{"formula": "PtTe", "sg": "R3m", "xc": "GGA-PBEsol", "volume per atom [A^3/atom]": 22, "measured": "PtTe (P63/mmc): volume = 19.93 Å³/atom (diffraction)"}
{"formula": "GaNa4Cl5", "sg": "C2/m", "xc": "GGA-PBEsol", "volume per atom [A^3/atom]": 23}
{"formula": "Cd3Zn2S5", "sg": "I-4m2", "xc": "Stillinger-Weber (force field)", "volume per atom [A^3/atom]": 23}
{"formula": "Hg6S5Te", "sg": "P3m1", "xc": "Stillinger-Weber (force field)", "volume per atom [A^3/atom]": 26}
{"formula": "LiScO2", "sg": "P63/mmc", "xc": "r²SCAN+D3(BJ)-ATM", "volume per atom [A^3/atom]": 12}
{"formula": "AgNCO", "sg": "Cmcm", "case": "-1% biaxial strain in the (100) plane", "xc": "DFT-LDA", "remark": "doubtful: it relaxed to a cell whose proportions differ from the given one's by over 8%", "volume per atom [A^3/atom]": 13}
{"formula": "Rb2CaCdF6", "sg": "Fm-3m", "xc": "SevenNet-l3i5+D3(BJ) (machine-learned potential)", "volume per atom [A^3/atom]": 18}
{"formula": "Al2GaB2As5", "sg": "R3m", "xc": "GGA-PBEsol", "volume per atom [A^3/atom]": 19}
{"formula": "ordered MgSe0.25Te0.75", "sg": "R3m", "xc": "r²SCAN", "volume per atom [A^3/atom]": 32}
{"formula": "Ti2NbC2N", "sg": "Amm2", "xc": "PET-OMat-S (machine-learned potential)", "volume per atom [A^3/atom]": 11}
{"formula": "tetragonal InAgSe2", "xc": "HISS", "volume per atom [A^3/atom]": 28, "measured": "volume = 27.27 Å³/atom (diffraction)"}
{"formula": "CdInAsTe", "sg": "R3m", "xc": "r²SCAN", "volume per atom [A^3/atom]": 32}
{"formula": "PtTe2", "sg": "Pnnm", "xc": "BEEF-vdW", "volume per atom [A^3/atom]": 27, "measured": "PtTe2 (P-3m1): volume = 24.43 Å³/atom (diffraction)"}
{"formula": "Al2In3P2Sb3", "sg": "R3m", "case": "+1.5% uniaxial strain along [1-100]", "xc": "HSE", "volume per atom [A^3/atom]": 29}
{"formula": "InNb2Hf2", "sg": "I4/mmm", "xc": "HISS", "volume per atom [A^3/atom]": 20}
{"formula": "Zr4CuPd3Al4", "sg": "P2/m", "xc": "EAM (force field)", "volume per atom [A^3/atom]": 18}